Simulation summary

[HSE06] CaB2C2 (space group Pnnm): calculated smallest direct gap = 1.032 eV
[HSE06] Al3NPAs (space group P3m1): calculated smallest direct gap = 0.204 eV
[HSE03] zircon-type LuPO4 (space group I41/amd): calculated smallest direct gap = 7.736 eV [experimental value: optical gap = 8.6 eV (host exciton creation energy)]
[evGW0@r2SCAN] Na3In3SeS5 (space group P31m), at 0.5 GPa: calculated smallest direct gap = 3.289 eV
[HSE06] Al5C3N (space group P63mc), +1% uniaxial strain along [11-20]: calculated smallest direct gap = 2.536 eV
[HISS] ordered Hg0.75Cd0.25S (space group P-43m): calculated smallest direct gap = 1.199 eV
[HSE06] CuPt-type In0.5Ga0.5P: calculated smallest direct gap = 1.535 eV [experimental value: band gap = 1.85 eV (CuPt-ordered, 298 K, ordered alloy, smallest gap observed)]
[HSE06] Cs2PbO3 (space group Cmc21): calculated smallest direct gap = 2.956 eV
[GW (G0W0@r2SCAN)] hcp Ar (space group P63/mmc): calculated smallest direct gap = 13.60 eV [experimental value: Ar (Fm-3m): band gap = 14.16 eV (limit of the j=3/2 exciton series)]
[GGA-PBEsol] CaCdPH (space group P63mc): calculated smallest direct gap = 1.460 eV
[HSE06] ZnIn2Se4 (space group P-42m), +2% biaxial strain in the (001) plane: calculated smallest direct gap = 1.731 eV, energy relative to the unstrained cell = 3.598 meV/atom, mean in-plane stress, positive in tension = 1.011 GPa [experimental value: unstrained ZnIn2Se4 (alloy, I-42m): smallest direct gap = 1.82 eV]
[TASK] Ga3Al2N4P (space group Cm), -1% biaxial strain in the (010) plane: calculated smallest direct gap = 1.795 eV